α-cristobalite SiO2 (P41212) by HSE06 → calculated energy gap 7.40 eV; vs experimental value: SiO2 (amorphous): band gap = 9.1 eV
LiLu2RuO6 (P21/c) by HSE06 → calculated energy gap 2.22 eV
Ag$_3$CuIn$_2$ (Pm), +1.5% shear strain between [001] and [010] by HISS → calculated energy gap 0.00 eV
Ba$_6$HfO$_8$ (Fm$\bar{3}$m) by WC → calculated energy gap 2.64 eV
Sn$_3$PO$_4$F$_3$ (R3) by B1WC → calculated energy gap 4.87 eV; vs experimental value: band gap = 4.31 eV (powder, 295 K, diffuse reflectance)
VTa (Cmmm), on the lattice of VMo by HSE06 → calculated energy gap 0.00 eV
beta-gallia, +3% biaxial strain in the (010) plane by CAM-B3LYP → calculated energy gap 6.89 eV; vs experimental value: unstrained Ga2O3 (C2/m): band gap = 4.7 eV (approximate value)
Hf$_2$ZrS$_6$ (P$\bar{3}$1m) by TASK → calculated energy gap 1.76 eV
InGa$_2$P$_3$ (Cmc2$_1$), +1.2% biaxial strain in the (100) plane by LDA → calculated energy gap 0.81 eV
HfReB2 (Amm2) by r²SCAN → calculated energy gap 0.00 eV
WAl (P4/nmm), on the lattice of WSi by r2SCAN-L → calculated energy gap 0.00 eV
rutile germanium oxide (P4$_2$/mnm) by HSE06 → calculated energy gap 3.69 eV; vs experimental value: band gap = 4.6 eV (rutile)